Simulation summary

Formula	Symmetry	System	Functional	Remark	Result	experiment
cadmium zinc sulfide CdZn2S3	No. 119	(100) surface, 3.9 Å thick layer	RPBE	-	ionization potential 5.89 eV	-
Sn	Fm-3m	-	DFT-PBEsol	-	volume 26.6 Å³ per atom	Sn (I41/amd): volume 27.06 Å³/atom (298 K, diffraction)
In2AsSb	No. 31	(100) surface, 9.1 Å thick layer	DFT-PBE	-	electron affinity 3.98 eV	-
hafnium zirconium oxide HfZr3O8	No. 121	neutral F_i, periodic cell with 24 atoms	DFT-PBEsol	-	net spin moment of the cell 1 μB; largest spin moment on one atom 0.314 μB	-
lutetium gold germanide LuAuGe	No. 186	(11-20) surface, 4.4 Å thick layer	DFT (r2SCAN)	-	work function 4.21 eV	-
MgCd3SSe3	No. 160	(11-20) surface, 4.2 Å thick layer	RPBE	-	electron affinity 3.31 eV	-
Pb2Sn4Se3Te3	P2/m	Bi substituting for Sn (site 2 of 2), 1 in 8	DFT (r2SCAN)	doubtful: the cells may differ in a second way, such as a distortion that only some of them made, so their differences needn't come from the stated change	lattice constant a 7.683 Å; lattice constant b 4.464 Å; lattice constant c 10.80 Å; mean distance from the doped site to its 6 nearest neighbours 3.096 Å; change in volume per atom 1.202 %	-
HfWO4	P21/c	-	DFT (LDA)	-	shortest distance between two atoms 1.974 Å	-
2H-WSSe	-	two-dimensional crystal, 2-layer stack	r2SCAN+D3(BJ)	-	mean distance to the nearest neighbour 2.451 Å; height between the outermost atoms 9.619 Å; mean spacing of the layers 6.391 Å	-
double perovskite Ba2NiWO6	-	-	PBEsol+U	-	largest spin moment on one atom 1.731 μB	ordered moment 2.3 μB (perovskite, for Ni, neutron diffraction)
NbP	P-6m2	under +1.5% of biaxial strain in the (0001) plane	DFT (LDA)	-	density of states within about 0.4 eV of the Fermi level 0.342 states/eV per atom	-
6H-ZnS	P63mc	(10-10) surface, 4.3 Å film	HSE06@PBE	-	electron affinity 3.73 eV	ZnS (zincblende, F-43m): electron affinity 3.9 eV
SnSSe	No. 156	P_S (site 1 of 2), 1 of 8 replaced	PBE+D3(BJ)	doubtful	net spin moment of the cell 0.378 μB; largest spin moment on one atom 0.073 μB	-
cobalt silicide CoSi2	No. 139	Ni_Si, -0.8% (001) epitaxial strain, dopant fraction 1/16	DFT-PBEsol	-	substitution energy 1.19 eV	-
güggenite (MgCu2O3)	-	-	DFT-PBEsol	-	density of states within about 0.4 eV of the Fermi level 0.354 states/eV per atom	-
indium gallium selenide InGaSe2	No. 160	two-dimensional crystal, 1 monolayer	PBE+D3(BJ)	-	hole mass (harmonic mean over directions) 3.410 m_e	-